First-principles data

sodium-doped SnSe with a dopant concentration of 10^18.7 cm⁻³, grown at 550 °C and anion share 1 was studied in VASP (PBEsol with hybrid band edges), where its log10 of the hole concentration in cm⁻³ equals 19.33, its acceptor energy level equals 0.00163 eV, its base-10 logarithm of the compensating charge per cubic centimeter equals 14.63, its log10 of the solid solubility limit in atoms/cm³ equals 20.16 and its dopant supersaturation equals -0.412 eV. Within r2SCAN+rVV10, HfV2C (space group P4/nmm) is found to have a mean atomic volume of 13.4 A^3/atom. monoclinic Li2PbZn3Cl12 (space group P21/c, #14) was studied in rev-vdW-DF2, where its total magnetic moment per atom equals 0.00 μ_B/atom. Experimentally, NdCuSi (P63/mmc) has a volume of 20.01 Å³/atom (diffraction). Within DFT (PBEsol), tetragonal NdCuSi (space group I41md, #109) is found to have a mean atomic volume of 19.6 A^3/atom. Within DFT (r2SCAN), CsCl-type IrGa (space group Pm-3m) is found to have a density of 15.69 g cm⁻³, a signed distance to the hull of all other phases (positive above) of 11 meV per atom, a cohesive energy per atom of 5.41 eV/atom and a density of states at the Fermi level of 0.26 per eV per atom. tetragonal AcIr4B4 (space group I4/m, #87) was studied in DFT (r2SCAN), where its total magnetic moment per atom equals 0.00 μ_B/atom. monoclinic CrMoO6 (space group Pm, #6) was studied in r2SCAN+U, where its calculated min. direct gap equals 2.88 eV. Within DFT (r2SCAN), a (001)-oriented orthorhombic CoRhO3 surface (space group Pna21, #33) (NSP calculation) (remark: may be polar) is found to have a surface energy of 1.58 J/m². Within r2SCAN+U, tetragonal K3MnO4 (space group I-42m, #121) is found to have a ΔE_f of -1.75 eV/atom. Within DFT (PBEsol), SrOs2B2 (space group Fddd) is found to have a mean atomic volume of 15.2 A^3/atom. Within our DFT code (PBEsol), Si: the Si(001) surface with 1 Al and 3 N added, structure bf1e60 is found to have an energy difference ΔE with respect to the starting configuration of 0.64 eV. Within DFT (r2SCAN), tetragonal CdSO4 (space group I41/a, #88) is found to have a total magnetic moment per atom of 0.00 μ_B/atom. hexagonal Re2RuOs2 (space group P63/mmc, #194) was studied in DFT (r2SCAN), where its density equals 20.01 g cm⁻³, its signed distance to the hull of all other phases (positive above) equals 20 meV per atom, its cohesive energy per atom equals 7.60 eV/atom and its density of states at the Fermi level equals 0.63 per eV per atom. Within G0W0@r2SCAN, LiInGeO4 (space group Pnma) is found to have a calculated G0W0 band gap of 5.12 eV. Within VASP (PBEsol with hybrid band edges), a 4H-SiC crystal grown in hydrogen (10^−1 bar, 2175 °C, anion share 1) with Al incorporated at 10^20.23 cm⁻³ (remark: hydrogen from H2 or its compound with the anion, whichever gives it the lower chemical potential) is found to have a log10 of the hole concentration in cm⁻³ of 17.87, a log10 of the solid solubility limit in atoms/cm³ of 20.33 and a dopant supersaturation of -0.0773 eV. triclinic LiAsClF5 (space group P1, #1) was studied in r2SCAN+rVV10, where its effective hole mass m_h* along the direction of largest mass equals 47.26 m₀, its splitting between the top two valence bands at the VBM equals 0.13 eV, its minimum energy separation to the next conduction band for states near the CBM equals 3.91 eV and its minimum VB1–VB2 splitting over states near the VBM equals 0.01 eV.